DFT results

compound; space group; functional; remark; volume [Å³ per atom]; measured
m-LaNbO4; -; PET-MAD-S 1.6+D3(BJ) (machine-learned potential); -; 13.7; volume 13.85 Å³/atom (diffraction)
hafnium gallium silicide Hf2GaSi; Pmn21; DFT (PBEsol); -; 17.4; -
Si5C3SnGe; Cm; DFT-LDA; -; 13.9; -
FeSi-type PtAl; -; PET-OMAD-S (machine-learned potential); -; 14.4; -
rock-salt GeC; Fm-3m; PET-OMat-S (machine-learned potential); -; 10.5; -
ordered Zr0.25Ti0.75O2; Immm; r2SCAN meta-GGA; -; 11.1; -
TiSiGe; F222; DFT (PBEsol); -; 14.6; -
ruthenium nickel silicide Ru2NiSi6; Immm; r2SCAN meta-GGA; -; 14.0; -
K4AgAuSb2; C2/m; DFT (PBE); -; 35.0; -
alpha-GeTe; -; PET-OMAD-S (machine-learned potential); -; 26.1; GeTe (Fm-3m): volume 27.27 Å³/atom (diffraction)
ordered W0.75Mo0.25S1.25Se0.75; Pm; GFN1-xTB (tight binding); doubtful: it relaxed to a cell whose proportions differ from the given one's by over 8%; 17.8; -
LaTaN2F2; Cmc21; SevenNet-l3i5 (machine-learned potential); -; 15.1; -